When ZrHf3C4 (Cmmm) (constrained to the ZrTa3C4 lattice) is calculated with BLYP, the density of states within about 0.2 eV of the Fermi energy is 0.135 states/eV per atom. We ran LAK on TiVSi2 (P2/m) and found that its density of states within about 0.2 eV of the Fermi energy is 0.615 states/eV per atom and its average Fermi velocity is 3.856 10⁵ m/s. We ran LDA on Mo2RhCu (Pmmm) (on the lattice of Mo2RhPt) and found that its density of states within about 0.2 eV of the Fermi energy is 0.710 states/eV per atom and its average Fermi velocity is 4.346 10⁵ m/s. When LaAgZn2 (R3m) is calculated with rMS-RPBEl, the density of states within about 0.2 eV of the Fermi energy is 0.838 states/eV per atom and the average Fermi velocity is 3.717 10⁵ m/s. We ran HSE06 on NbRu2Pt (P4/mmm) and found that its density of states within about 0.2 eV of the Fermi energy is 0.474 states/eV per atom and its average Fermi velocity is 6.595 10⁵ m/s. We ran optPBE-vdW on HfTa2W3 (Cmm2) (constrained to the TiTa2W3 lattice) and found that its density of states within about 0.2 eV of the Fermi energy is 0.905 states/eV per atom. We ran rev-vdW-DF2 on Zr4SiSn (I422) and found that its density of states within about 0.2 eV of the Fermi energy is 0.515 states/eV per atom. When Cu2CdPbS2Te2 (Fmm2) (at 2 GPa) is calculated with PBEsol, the density of states within about 0.2 eV of the Fermi energy is 0.328 states/eV per atom. We ran OFR2 on HfTaNbCu (F-43m) (constrained to the HfTaNbIr lattice) and found that its density of states within about 0.2 eV of the Fermi energy is 0.814 states/eV per atom and its average Fermi velocity is 3.549 10⁵ m/s. We ran PBEsol on MnCo (Pmma) and found that its density of states within about 0.2 eV of the Fermi energy is 0.971 states/eV per atom and its average Fermi velocity is 2.808 10⁵ m/s. When In3Al2N2As3 (R3m) is calculated with r²SCAN, the density of states within about 0.2 eV of the Fermi energy is 0.122 states/eV per atom. When RuNiGe2 (Fm-3m) is calculated with LDA, the density of states within about 0.2 eV of the Fermi energy is 0.898 states/eV per atom and the average Fermi velocity is 3.701 10⁵ m/s. When Ga3In2S2 (R-3m) is calculated with r²SCAN, the density of states within about 0.2 eV of the Fermi energy is 0.302 states/eV per atom. When AgCuAl2 (I-4m2) is calculated with LDA, the density of states within about 0.2 eV of the Fermi energy is 0.359 states/eV per atom and the average Fermi velocity is 8.848 10⁵ m/s. When La2AsTe (R-3m) ((11-20) biaxial strain, ε = +1%) is calculated with vdW-DF3-opt1, the density of states within about 0.2 eV of the Fermi energy is 0.431 states/eV per atom, the average Fermi velocity is 5.591 10⁵ m/s, the strain energy per atom is 2.221 meV per atom and the mean biaxial stress (tension positive) is 1.157 GPa. When LaNiPdAs2 (I-4m2) ((110) biaxial strain, ε = +1.5%) is calculated with HISS, the density of states within about 0.2 eV of the Fermi energy is 0.255 states/eV per atom, the strain energy per atom is 4.645 meV per atom and the mean biaxial stress (tension positive) is 2.555 GPa. When CsCl-type PdAl (+1.12% shear deformation between [110] and [001]) is calculated with HSE06, the density of states within about 0.2 eV of the Fermi energy is 0.258 states/eV per atom, the average Fermi velocity is 12.73 10⁵ m/s, the strain energy per atom is 0.418 meV per atom and the tangential stress is 0.776 GPa. When PtPd2 (Cmcm) (-1.5% uniaxial strain along [001]) is calculated with PBEsol, the density of states within about 0.2 eV of the Fermi energy is 1.892 states/eV per atom, the strain energy per atom is 0.916 meV per atom and the uniaxial stress (tension positive) is -1.534 GPa. We ran r2SCAN+SOC on ZnCuAl (Ama2) and found that its density of states within about 0.2 eV of the Fermi energy is 0.128 states/eV per atom. We ran r2SCAN+rVV10 on NbS2 (R-3m) and found that its density of states within about 0.2 eV of the Fermi energy is 0.616 states/eV per atom and its average Fermi velocity is 4.378 10⁵ m/s. When Au2Ag3 (R-3m) is calculated with HSE06, the density of states within about 0.2 eV of the Fermi energy is 0.232 states/eV per atom. When VPd2Au (P4/mmm) is calculated with PBEsol, the density of states within about 0.2 eV of the Fermi energy is 0.844 states/eV per atom, the average Fermi velocity is 4.260 10⁵ m/s, the arithmetic mean of the Voigt and Reuss shear moduli is 64.70 GPa, the Hill Young's modulus E_H is 175.1 GPa, the elastic stiffness constant C11 is 319.5 GPa and the elastic stiffness constant C12 is 122.5 GPa. We ran AM05 on LaNi2P2 (I4/mmm) ((001) biaxial strain, ε = +1%) and found that its density of states within about 0.2 eV of the Fermi energy is 0.375 states/eV per atom, its strain energy per atom is 2.292 meV per atom and its mean biaxial stress (tension positive) is 2.473 GPa. When La2InTe (Cmcm) is calculated with r2SCAN+D4, the density of states within about 0.2 eV of the Fermi energy is 0.654 states/eV per atom. When ZrNiCuAl (P-3m1) is calculated with r2SCAN-L, the density of states within about 0.2 eV of the Fermi energy is 0.521 states/eV per atom and the E − E(F-43m) is -5.14 meV per atom. We ran vdW-DF-cx on Hf3CO2 (Immm) ((001) biaxial strain, ε = +1%) and found that its density of states within about 0.2 eV of the Fermi energy is 0.317 states/eV per atom. We ran PBEsol on Sc3As2Se (Immm) and found that its density of states within about 0.2 eV of the Fermi energy is 0.306 states/eV per atom, its arithmetic mean of the Voigt and Reuss shear moduli is 60.76 GPa, its Hill Young's modulus E_H is 149.4 GPa, its Poisson's ratio (Hill) is 0.230, its polycrystalline longitudinal elastic wave velocity v_l is 5.829 km s⁻¹ and its polycrystalline transverse sound velocity is 3.453 km s⁻¹. We ran OFR2 on WMoSn (I4/mmm) (P = 3 GPa) and found that its density of states within about 0.2 eV of the Fermi energy is 0.304 states/eV per atom. When Sc2TeS (R3m) ((11-20) biaxial strain, ε = +1%) is calculated with r²SCAN (remark: doubtful: the average over energy may be far from the value at the Fermi level itself, and can even change the other way), the density of states within about 0.2 eV of the Fermi energy is 0.224 states/eV per atom. When CaCo2P2 (I4/mmm) is calculated with r²SCAN, the density of states within about 0.2 eV of the Fermi energy is 0.427 states/eV per atom, the spin polarization P close to the Fermi level is 20.84 % and the maximum local spin moment is 0.735 μ_B. Experiment gives it an ordered moment of 0.32 μB (for Co, by neutron diffraction, on a powder). When TaTiSi2 (Amm2) (constrained to the ZrTiSi2 lattice) is calculated with HSE06, the density of states within about 0.2 eV of the Fermi energy is 0.514 states/eV per atom and the average Fermi velocity is 4.598 10⁵ m/s. We ran PBEsol on ZrPbTe (P4/nmm) (constrained to the ZrGeTe lattice) and found that its density of states within about 0.2 eV of the Fermi energy is 0.311 states/eV per atom.